First-principles data

Formula & Symmetry & Case & Functional & Remark & Result & measured \\
\hline
Ni & Im-3m & - & DFT (PBE) & - & density of states within about 0.2 eV of the Fermi level 1.641 states/eV per atom; mean Fermi velocity 2.681 10⁵ m/s; spin polarisation near the Fermi level -68.69 %; largest spin moment on one atom 0.577 μB; energy relative to the fcc structure 93.86 meV/atom & Ni (Fm-3m): ordered moment 0.62 μB (for Ni, neutron scattering) \\
AgAl & P-6m2 & - & SCAN & - & density of states within about 0.2 eV of the Fermi level 0.245 states/eV per atom; mean Fermi velocity 10.12 10⁵ m/s & - \\
cubic MnPtAs & F$\bar{4}$3m, no. 216 & - & DFT (r2SCAN) & - & density of states within about 0.2 eV of the Fermi level 0.295 states/eV per atom; mean Fermi velocity 6.940 10⁵ m/s; spin polarisation near the Fermi level 51.55 %; largest spin moment on one atom 4.062 μB & - \\
cubic Al & Fm$\bar{3}$m, no. 225 & - & PBE+D3 & - & density of states within about 0.2 eV of the Fermi level 0.369 states/eV per atom; mean Fermi velocity 15.05 10⁵ m/s & - \\
orthorhombic HfTiC$_{2}$ & Pmmn, no. 59 & - & PBE+SOC & - & density of states within about 0.2 eV of the Fermi level 0.144 states/eV per atom & - \\
VPt2S6 & - & sheet & vdW-DF-cx & - & density of states within about 0.2 eV of the Fermi level 0.410 states/eV per atom; spin polarisation near the Fermi level 98.69 %; largest spin moment on one atom 1.116 μB & - \\
La2FeAlO6 & I4/m & -3% biaxial strain in the (110) plane & DFT (PBE) & doubtful: the cells may be in different spin or electronic states, so their differences needn't come from the stated change & density of states within about 0.2 eV of the Fermi level 0.431 states/eV per atom; spin polarisation near the Fermi level -99.99 %; largest spin moment on one atom 0.878 μB; energy relative to the unstrained cell -12.79 meV/atom; mean in-plane stress, positive in tension -8.276 GPa & - \\
rhombohedral Zr$_{2}$FeNi$_{3}$ & R$\bar{3}$m, no. 166 & - & optB88-vdW & - & density of states within about 0.2 eV of the Fermi level 1.151 states/eV per atom; spin polarisation near the Fermi level -32.99 %; largest spin moment on one atom 1.275 μB & - \\